Computed values

When NbW3CN3 [Cm] is calculated with r²SCAN, the lattice constant a is 5.700 Å, the lattice constant b is 5.800 Å and the lattice constant c is 5.775 Å.

We ran r²SCAN on substitutional Mg on the Al site in A15 Mo3Al (1 of 8 replaced) and found that its lattice constant a is 4.953 Å, its mean distance from the doped site to its 12 nearest neighbours is 2.788 Å and its change in volume per atom is 0.451 %.

We ran GGA-PBEsol on Ba2CaUO6 [P21/c, #14] and found that its lattice constant a is 6.119 Å, its lattice constant b is 6.094 Å and its lattice constant c is 10.54 Å. In experiments on it, a = 6.162, b = 6.118 Å (powder, 298 K, synchrotron X-ray and neutron Rietveld refinement in P21/n, on the paper's own axes).

When substitutional Br on the Se site in ScSe [P-6m2, #187] (1 of 18 replaced) is calculated with r²SCAN, the lattice constant a is 3.662 Å, the lattice constant c is 3.559 Å, the mean distance from the doped site to its 6 nearest neighbours is 2.846 Å and the change in volume per atom is 0.159 %.

When BaLaAuTe3 [Cmcm, #63] is calculated with r²SCAN, the lattice constant a is 4.588 Å, the lattice constant b is 15.18 Å and the lattice constant c is 11.87 Å.

We ran r²SCAN+D3(BJ) on substitutional Au on the Ta site (site 1 of 2) in 6R-TaSe2 (1 of 8 replaced) and found that its lattice constant a is 3.500 Å, its lattice constant c is 37.91 Å, its mean distance from the doped site to its 6 nearest neighbours is 2.683 Å and its change in volume per atom is 1.929 %.

We ran r²SCAN on KNaZn2BiSb [Cm] and found that its lattice constant a is 7.903 Å, its lattice constant b is 4.566 Å, its lattice constant c is 9.711 Å, its density is 4.963 g/cm³, its mean distance to the nearest neighbour is 2.926 Å and its mean distance from Zn to its 7 nearest neighbours is 3.108 Å.

We ran r²SCAN on Ge substituting for Sb in PdNiSb [F-43m] (1 in 8) and found that its lattice constant a is 5.868 Å, its mean distance from the doped site to its 4 nearest neighbours is 2.459 Å and its change in volume per atom is -1.453 %.

When In5S7 [C2/m, #12] is calculated with r²SCAN, the lattice constant a is 12.73 Å, the lattice constant b is 3.790 Å, the lattice constant c is 11.47 Å, the density is 4.838 g/cm³, the mean distance to the nearest neighbour is 2.590 Å and the β of the conventional cell is 97.68 °.

When WTiSiGe3 [C2, #5] is calculated with r²SCAN, the lattice constant a is 4.831 Å, the lattice constant b is 8.684 Å and the lattice constant c is 4.938 Å.

We ran GGA-PBEsol on substitutional Cr on the Mn site in MnPt3 [P63/mmc, #194] (x_Cr = 16.7%) and found that its lattice constant a is 5.458 Å, its lattice constant c is 4.503 Å, its mean distance from the doped site to its 12 nearest neighbours is 2.727 Å and its change in volume per atom is -0.426 %.

We ran r²SCAN on substitutional Mg on the Zn site in BaZnPb [P63/mmc, #194] (1 of 8 replaced) and found that its lattice constant a is 4.831 Å, its lattice constant c is 9.917 Å, its mean distance from the doped site to its 3 nearest neighbours is 2.836 Å and its change in volume per atom is 0.951 %.

When CaB2SiO6 [R-3, #148] is calculated with r²SCAN, the lattice constant a is 4.624 Å and the lattice constant c is 15.32 Å.

We ran r²SCAN on substitutional F on the N site in La3ZnN [R-3c, #167] (1 of 6 replaced) and found that its lattice constant a is 7.126 Å, its lattice constant c is 17.68 Å, its mean distance from the doped site to its 6 nearest neighbours is 2.657 Å and its change in volume per atom is 0.219 %.

We ran r²SCAN on Sc3ZrSb2 [P-4m2, #115] and found that its lattice constant a is 4.240 Å and its lattice constant c is 7.790 Å.

We ran r²SCAN on half-Heusler ZrPdGe [F-43m] and found that its lattice constant a is 6.133 Å.

When substitutional Ca on the La site in SrLaCu2Sb2 [P-3m1, #164] (1 of 4 replaced) is calculated with r²SCAN, the lattice constant a is 4.452 Å, the lattice constant c is 8.861 Å, the mean distance from the doped site to its 12 nearest neighbours is 3.305 Å and the change in volume per atom is -0.564 %.

We ran GGA-PBEsol on Zn substituting for Co (next to 6 Co and 6 Ni) in Co5Ni3 [I-4m2] (1 in 20) and found that its lattice constant a is 3.480 Å, its lattice constant c is 13.82 Å, its mean distance from the doped site to its 12 nearest neighbours is 2.490 Å and its change in volume per atom is 0.585 %.

When Zr5Si3 [P-31m, #162] is calculated with r²SCAN, the lattice constant a is 8.000 Å and the lattice constant c is 5.566 Å.

We ran r²SCAN on Y2CoZn [Fm-3m, #225] and found that its lattice constant a is 6.875 Å, its density is 6.175 g/cm³, its mean distance to the nearest neighbour is 2.977 Å and its shortest distance between two atoms is 2.977 Å.

When substitutional Pt on the Co site in TaNbRu5Co [P4/mmm, #123] (1 of 4 replaced) is calculated with GGA-PBEsol, the lattice constant a is 3.837 Å, the lattice constant c is 7.614 Å, the mean distance from the doped site to its 12 nearest neighbours is 2.731 Å and the change in volume per atom is 1.033 %.

When substitutional Bi on the Se site (site 4 of 5) in CdHg3ZnSe5 [Imm2, #44] (1 of 15 replaced) is calculated with r²SCAN, the lattice constant a is 4.284 Å, the lattice constant b is 4.251 Å, the lattice constant c is 31.16 Å, the mean distance from the doped site to its 4 nearest neighbours is 2.820 Å and the change in volume per atom is 1.635 %.

When MoVS3Se [P3m1, #156] is calculated with r²SCAN+D3(BJ), the lattice constant a is 3.203 Å and the lattice constant c is 24.70 Å.

We ran r²SCAN on WAs [Pnma] and found that its lattice constant a is 6.126 Å, its lattice constant b is 3.398 Å, its lattice constant c is 6.291 Å, its density is 13.12 g/cm³, its mean distance to the nearest neighbour is 2.555 Å and its mean distance from W to its 8 nearest neighbours is 2.662 Å.

We ran HSE on substitutional S on the O site in ilmenite-type MgGeO3 [R-3, #148] (x_S = 16.7%) and found that its lattice constant a is 5.164 Å, its lattice constant c is 15.59 Å, its mean distance from the doped site to its 4 nearest neighbours is 2.519 Å and its change in volume per atom is 21.26 %.

We ran r²SCAN+rVV10 on Pb3CdS4 [Imm2, #44] and found that its lattice constant a is 3.998 Å, its lattice constant b is 8.321 Å and its lattice constant c is 11.95 Å.

We ran r²SCAN on substitutional Cl on the N site (next to 6 Mo) in TiMoAlN [P-3m1, #164] (1 of 8 replaced) and found that its lattice constant a is 2.966 Å, its lattice constant c is 14.04 Å, its mean distance from the doped site to its 6 nearest neighbours is 2.463 Å and its change in volume per atom is 4.155 %.

When La2PdCu3Al4 [P-4m2, #115] is calculated with r²SCAN, the lattice constant a is 4.305 Å and the lattice constant c is 10.22 Å.

We ran r²SCAN on substitutional Sn on the Sb site (site 5 of 5) in ordered GaAs0.375Sb0.625 [P1, #1] (1 of 10 replaced) and found that its lattice constant a is 4.205 Å, its lattice constant b is 7.283 Å, its lattice constant c is 14.05 Å, its mean distance from the doped site to its 4 nearest neighbours is 2.597 Å and its change in volume per atom is -0.152 %.

We ran r²SCAN on CdZn3Se2Te2 [Amm2, #38] and found that its lattice constant a is 4.231 Å, its lattice constant b is 8.540 Å and its lattice constant c is 12.00 Å.

When substitutional Li on the Ge site in thortveitite-type Sc2Ge2O7 (1 of 6 replaced) is calculated with HSE, the lattice constant a is 6.501 Å, the lattice constant b is 8.866 Å, the lattice constant c is 4.925 Å, the mean distance from the doped site to its 4 nearest neighbours is 1.974 Å and the change in volume per atom is 1.055 %.

When a (100)-oriented film of Sr6MgAg (~9 Å thick ({110} of the parent tetragonal lattice)) is calculated with GGA-PBEsol, the lattice constant a is 5.711 Å, the lattice constant b is 20.39 Å, the mean distance to the nearest neighbour is 3.550 Å and the height between the outermost atoms is 5.873 Å.